Crystal	Method	Cell length a [angstrom]	Lattice parameter c [angstrom]	lab value
epsilon-Fe2N-type tungsten hemicarbide	DFT (PBE)	5.253	4.769	a = 5.19, c = 4.724 Å (neutron powder diffraction)